Simulation summary

We ran r2SCAN on CrPd2Pt9 (P4/mmm, tetragonal) and found that its theoretical fundamental gap including spin–orbit effects is 0.00 eV. We ran r2SCAN on YRh5Sb2 (Immm, orthorhombic) and found that its theoretical fundamental gap including spin–orbit effects is 0.00 eV. When IrSi2 (Fm-3m, cubic) is calculated with r2SCAN, the theoretical fundamental gap including spin–orbit effects is 0.00 eV. We ran HSE06 on ordered PbZr0.75Ti0.25O3 (Cm, monoclinic) and found that its theoretical fundamental gap including spin–orbit effects is 3.73 eV. When Sr3Ga2SbO9 (P-3m1, trigonal) is calculated with r2SCAN, the theoretical fundamental gap including spin–orbit effects is 0.00 eV. We ran r2SCAN on Ca2Au7Al3 (P2/m, monoclinic) and found that its theoretical fundamental gap including spin–orbit effects is 0.00 eV. We ran r2SCAN on Tb2Tl (Pmmn) (remark: 4f levels left out) and found that its theoretical fundamental gap including spin–orbit effects is 0.00 eV. When Hf3NbC2As2 (P3m1, trigonal) is calculated with r2SCAN, the theoretical fundamental gap including spin–orbit effects is 0.00 eV. We ran r2SCAN on Ni2Pt3Ge (Cmmm, orthorhombic) and found that its theoretical fundamental gap including spin–orbit effects is 0.00 eV. We ran r2SCAN on ZrTaNb2 (Fm-3m, cubic) and found that its theoretical fundamental gap including spin–orbit effects is 0.00 eV. When commensurate CDW 1T-tantalum diselenide (P-1, triclinic) is calculated with r2SCAN+rVV10, the theoretical fundamental gap including spin–orbit effects is 0.00 eV. Experimentally, TaSe2 (P63/mmc) has a band gap of 0 eV (a metal, no gap). When ScPd4Sb (C2/m, monoclinic) is calculated with HSE06, the theoretical fundamental gap including spin–orbit effects is 0.00 eV. We ran r2SCAN on Ti4W2In3C3 (C2/c, monoclinic) and found that its theoretical fundamental gap including spin–orbit effects is 0.00 eV. When CaIrGa5 (P4/mmm, tetragonal) is calculated with r2SCAN, the theoretical fundamental gap including spin–orbit effects is 0.00 eV. We ran r2SCAN on Ni5AuAl6 (Cmmm, orthorhombic) and found that its theoretical fundamental gap including spin–orbit effects is 0.00 eV. We ran r2SCAN on TaPt14Cu (P4/mmm, tetragonal) and found that its theoretical fundamental gap including spin–orbit effects is 0.00 eV.